We ran GGA-PBEsol on WMo$_3$N$_4$ [P2/m, #10] (-1.2% biaxial strain in the (010) plane) and found that its mean density of states in a window of roughly ±0.2 eV centred on E$_F$ is 0.423 states/eV per atom, its E$_{strained}$ − E$_{unstrained}$ is 7.036 meV/atom and its direction-averaged in-plane stress σ$_{ip}$ (positive for tension) is -9.879 GPa.
When Ba$_2$BiTaO$_6$ [P4/mmm, #123] (at 8 GPa) is calculated with DFT-LDA, the mean density of states in a window of roughly ±0.2 eV centred on E$_F$ is 0.115 states/eV per atom.
We ran GGA-PBE on V$_4$Si$_3$Ge [Pmmm, #47] and found that its mean density of states in a window of roughly ±0.2 eV centred on E$_F$ is 0.720 states/eV per atom.
We ran GGA-PBEsol on LaCrGe$_3$ [P6$_3$/mmc, #194] (-2% biaxial strain in the (0001) plane) and found that its mean density of states in a window of roughly ±0.2 eV centred on E$_F$ is 0.364 states/eV per atom, its near-E$_F$ spin polarization is -62.14 %, its maximum spin magnetic moment on a single atom is 1.352 μB, its E$_{strained}$ − E$_{unstrained}$ is 13.41 meV/atom and its direction-averaged in-plane stress σ$_{ip}$ (positive for tension) is -5.891 GPa. In experiments on unstrained LaCrGe3 (hexagonal BaNiO3-type, P63/mmc), the ordered moment is 1.25 μB (for Cr).
We ran GGA-PBE on AgInV$_2$O$_6$ [P4/mmm, #123] and found that its mean density of states in a window of roughly ±0.2 eV centred on E$_F$ is 0.366 states/eV per atom and its near-E$_F$ spin polarization is -2.62 %.
We ran PBE+D3(BJ) on Re2SSe2Te [P3m1] and found that its mean density of states in a window of roughly ±0.2 eV centred on E$_F$ is 0.751 states/eV per atom, its G$_{Hill}$ is 26.86 GPa, its modulus of elasticity (Hill average) is 68.44 GPa, its elastic stiffness c11 is 102.7 GPa, its elastic stiffness c12 is 7.64 GPa and its elastic stiffness c13 is 39.86 GPa.
We ran GGA-PBE on CdCu [Amm2, #38] and found that its mean density of states in a window of roughly ±0.2 eV centred on E$_F$ is 0.329 states/eV per atom and its avg. Fermi velocity v$_F$ is 12.14 10⁵ m/s.
When NbWSe$_2$Te$_2$ [P3m1, #156] (+1.5% biaxial strain in the (0001) plane) is calculated with r²SCAN+rVV10, the mean density of states in a window of roughly ±0.2 eV centred on E$_F$ is 0.528 states/eV per atom.